Computed values

InGa3S4 (space group P3m1), neutral In vacancy, 32-atom cell by r2SCAN+D3(BJ) → mean outward displacement of first-shell atoms from the defect site 0.107 angstrom, largest host-atom relaxation distance 1.229 angstrom
rock-salt strontium monotelluride by PBE0@PBE → theoretical VBM–CBM gap 3.09 eV; vs lab value: smallest direct gap 3.6 eV (optical spectroscopy)